First-principles data

compound, space group, case, functional, remark, ω_max(Γ) [cm-1], experimental value
GeSnO₃, Amm2, under 7.5 GPa pressure, PET-OMat-S (machine-learned potential), without LO-TO splitting, 737, -
CdZnTe2, P-4m2, -, r2SCAN+D3(BJ)-ATM, without LO-TO splitting, 171, -
LaIr₃Ge₂, P6/mmm, uniaxially strained by +3% along [11̄00], MACE-MPA-0 (machine-learned potential), without LO-TO splitting, 227, -
molybdenum disulphide, -, "atomically thin sheet, -0.8% in-plane uniaxial strain perpendicular to the shortest lattice vector", REBO (force field), without LO-TO splitting, 503, -
PdPtNi₂, P4mm, -, MACE-MPA-0 (machine-learned potential), without LO-TO splitting, 240, -
AgYO₂, R3̄m, -, MACE-MPA-0 (machine-learned potential), without LO-TO splitting, 440, -
1T-platinum diselenide, -, (0001)-plane biaxial strain: +1%, DFT (LDA), without LO-TO splitting, 222, -
ZrSiGe₂, P3m1, -, MACE-MPA-0 (machine-learned potential), without LO-TO splitting, 332, -
YGaN₂, R3̄m, -, PET-MAD-S 1.6 (machine-learned potential), without LO-TO splitting, 625, -
Bi4PO4I, C2/m, -, PBE+D3, without LO-TO splitting, 457, -
ordered AlP₀.₅As₀.₅, Cm, -, GFN1-xTB (tight binding), without LO-TO splitting, 400, -
YScN₂, P4/mmm, "uniaxially strained by +1.6% along [110], zero transverse strain", DFT-PBE, without LO-TO splitting, 511, -
TiSiC₂, R3m, (0001)-plane biaxial strain: -2%, DFT-r2SCAN, without LO-TO splitting, 783, -
Ag₂CuSn, P3m1, -, MACE-MPA-0 (machine-learned potential), without LO-TO splitting, 181, -
rock-salt PbTe, Fm-3m, -, DFT-PBEsol, without LO-TO splitting, 45, "highest zone-centre phonon = 18 cm⁻¹ (rock salt, 5 K, optical spectroscopy)"
MoSi3C4, P3m1, -, DFT-PBEsol, without LO-TO splitting, 820, -
ordered Al₀.₂₅In₀.₇₅P, P4̄3m, "uniaxially strained by +2% along [110], zero transverse strain", DFT-PBEsol, without LO-TO splitting, 386, -
RuNiCuAl₂, I4mm, -, MACE-MPA-0 (machine-learned potential), without LO-TO splitting, 334, -
MgZn₂Se₃, Immm, -, PET-OMAD-S (machine-learned potential), without LO-TO splitting, 239, -
ordered Mg₀.₅Zn₀.₅O, R3̄m, -, PBE+D3, doubtful; without LO-TO splitting, 531, -
MnFeNi₆, P4/mmm, -, MEAM (force field), without LO-TO splitting, 306, -
GaN, -, sheet, DFT-PBEsol, without LO-TO splitting, 722, -
ordered In₀.₇₅Ga₀.₂₅P₀.₂₅Sb₀.₅As₀.₂₅, Pmm2, -, PET-OMat-S (machine-learned potential), without LO-TO splitting, 284, -
silicon dioxide, Fddd, -, DFT-PBEsol, without LO-TO splitting, 1242, SiO2 (P42/mnm): highest zone-centre phonon = 966.2 cm⁻¹ (Raman)
carbon, -, atomically thin sheet, DFT-PBEsol, without LO-TO splitting, 1590, -
Al₈P₇N, R3m, -, MACE-MPA-0 (machine-learned potential), without LO-TO splitting, 674, -
TaNb₅Bi₆, Cm, -, PET-MAD-S 1.6 (machine-learned potential), without LO-TO splitting, 227, -
SnSi3O8, Immm, -, rigid-ion Morse (force field), without LO-TO splitting, 1051, -
NaCu₃O₂, R3̄m, -, MACE-MPA-0 (machine-learned potential), without LO-TO splitting, 629, -
Al3TaO7, C2221, -, DFT-PBEsol, without LO-TO splitting, 978, -
W₅Mo₂, Fmmm, -, PET-OMat-S (machine-learned potential), without LO-TO splitting, 236, -
Pd₃Al, Pm3̄m, -, EAM (force field), without LO-TO splitting, 277, -